DFT results

r²SCAN+U run on ZnW2O6 (zinc tungsten oxide) (Pmn21, No. 31) finished: largest site-resolved magnetic moment = 0.41 μ_B, μ_0M_s = 0.00 T, energy by which FM order is favored over the best competing order = -35 meV per magnetic atom
r2SCAN run on Nb5Co4Ge (R3m) finished: largest site-resolved magnetic moment = 1.71 μ_B, μ_0M_s = 0.39 T, magnitude of the spin polarisation P at the Fermi energy = 75 %, energy by which FM order is favored over the best competing order = 17 meV per magnetic atom
r²SCAN+U run on Ni3ZrO5 (nickel zirconium oxide) (Pca21, No. 29) finished: largest site-resolved magnetic moment = 1.66 μ_B, μ_0M_s = 0.00 T, energy by which FM order is favored over the best competing order = -87 meV per magnetic atom
r2SCAN run on Zr3PtB3 (P2/m) (remark: the magnetic order is undecided) finished: largest site-resolved magnetic moment = 0.03 μ_B, μ_0M_s = 0.01 T, magnitude of the spin polarisation P at the Fermi energy = 6 %, energy by which FM order is favored over the best competing order = 0.0 meV per magnetic atom
r2SCAN run on Ti3CuC2 (P63/mmc) (remark: the magnetic order is undecided) finished: largest site-resolved magnetic moment = 0.10 μ_B, μ_0M_s = 0.10 T, magnitude of the spin polarisation P at the Fermi energy = 34 %, energy by which FM order is favored over the best competing order = 3.2 meV per magnetic atom
r2SCAN run on Cr3Ni3Pd (C2/m) finished: largest site-resolved magnetic moment = 2.84 μ_B, μ_0M_s = 0.14 T, magnitude of the spin polarisation P at the Fermi energy = 1 %, energy by which FM order is favored over the best competing order = -410 meV per magnetic atom
r2SCAN run on Mg6RuO8 (magnesium ruthenium oxide) (Fm-3m, No. 225) finished: largest site-resolved magnetic moment = 1.15 μ_B, μ_0M_s = 0.00 T
r2SCAN run on Mn2Ge (P4/nmm) finished: largest site-resolved magnetic moment = 3.78 μ_B, μ_0M_s = 0.00 T, magnitude of the spin polarisation P at the Fermi energy = 0.00 %, energy by which FM order is favored over the best competing order = -29.2 meV per magnetic atom
r²SCAN+U run on Cu2VO3 (C2/m) (remark: the magnetic order is undecided) finished: largest site-resolved magnetic moment = 1.51 μ_B, μ_0M_s = 0.00 T, magnitude of the spin polarisation P at the Fermi energy = 100 %, energy by which FM order is favored over the best competing order = -30 meV per magnetic atom
r²SCAN+rVV10 run on LaNbV2Se5 (lanthanum niobium vanadium selenide) (P1, No. 1) finished: largest site-resolved magnetic moment = 2.23 μ_B, μ_0M_s = 0.00 T
r2SCAN run on MnNdAsO (P4/nmm, No. 129) (remark: 4f moments left out) finished: largest site-resolved magnetic moment = 3.87 μ_B, μ_0M_s = 0.00 T; vs experimental value: ordered moment = 3.54 μB (tetragonal ZrCuSiAs type, for Mn, 2 K, neutron powder diffraction)
r2SCAN run on Mn5OsIrGa intermetallic (Pmm2, No. 25) finished: largest site-resolved magnetic moment = 3.74 μ_B, μ_0M_s = 0.39 T, magnitude of the spin polarisation P at the Fermi energy = 34 %
r²SCAN+rVV10 run on MnWSiS6 (Pm) (remark: the magnetic order is undecided) finished: largest site-resolved magnetic moment = 2.88 μ_B, μ_0M_s = 0.00 T, energy by which FM order is favored over the best competing order = -8 meV per magnetic atom
r²SCAN+U run on Ni3Fe2SnO8 (nickel iron tin oxide) (P2/m, No. 10) finished: largest site-resolved magnetic moment = 3.69 μ_B, μ_0M_s = 0.00 T, energy by which FM order is favored over the best competing order = -111.3 meV per magnetic atom
r²SCAN+rVV10 run on ZnMn3Te4 (zinc manganese telluride) (P4/nmm, No. 129) finished: largest site-resolved magnetic moment = 4.17 μ_B, μ_0M_s = 0.00 T, energy by which FM order is favored over the best competing order = -365 meV per magnetic atom
r2SCAN run on HfFe3 intermetallic (R-3m, No. 166) finished: largest site-resolved magnetic moment = 2.59 μ_B, μ_0M_s = 1.26 T, magnitude of the spin polarisation P at the Fermi energy = 17 %, energy by which FM order is favored over the best competing order = 84 meV per magnetic atom
r2SCAN run on Ba2AgP2O8 (C2/m, No. 12) finished: largest site-resolved magnetic moment = 0.44 μ_B, μ_0M_s = 0.00 T, energy by which FM order is favored over the best competing order = -41 meV per magnetic atom
r2SCAN run on RbMnGa3 (Pm-3m) finished: largest site-resolved magnetic moment = 1.81 μ_B, μ_0M_s = 0.10 T, magnitude of the spin polarisation P at the Fermi energy = 72 %, energy by which FM order is favored over the best competing order = 15.4 meV per magnetic atom
r²SCAN+rVV10 run on V2OS3 (Pm) (remark: the magnetic order is undecided) finished: largest site-resolved magnetic moment = 0.96 μ_B, μ_0M_s = 0.00 T, magnitude of the spin polarisation P at the Fermi energy = 0.00 %, energy by which FM order is favored over the best competing order = -2 meV per magnetic atom
r2SCAN run on Ba2CuCoN2 (barium copper cobalt nitride) (P21/c, No. 14) finished: largest site-resolved magnetic moment = 1.44 μ_B, μ_0M_s = 0.00 T, energy by which FM order is favored over the best competing order = -217 meV per magnetic atom
r²SCAN+U run on Cu20Fe2O13 (copper iron oxide) (C2, No. 5) finished: largest site-resolved magnetic moment = 3.64 μ_B, μ_0M_s = 0.00 T, energy by which FM order is favored over the best competing order = -275 meV per magnetic atom
HSE06+D3 run on Bi2ZnFeTe5 (bismuth zinc iron telluride) (P-3m1, No. 164) (remark: the magnetic order is undecided) finished: largest site-resolved magnetic moment = 3.54 μ_B, μ_0M_s = 0.18 T
r²SCAN+U run on CaCrO3 (Pnma) finished: largest site-resolved magnetic moment = 1.63 μ_B, μ_0M_s = 0.00 T, energy by which FM order is favored over the best competing order = -27 meV per magnetic atom; vs experimental value: ordered moment = 1.38 μB (orthorhombic GdFeO3-type perovskite, powder, for Cr, 1.8 K, zero-field muon spin rotation)
r2SCAN run on TiMoFe4 intermetallic (F-43m, No. 216) finished: largest site-resolved magnetic moment = 2.55 μ_B, μ_0M_s = 1.40 T, magnitude of the spin polarisation P at the Fermi energy = 44 %, energy by which FM order is favored over the best competing order = 24 meV per magnetic atom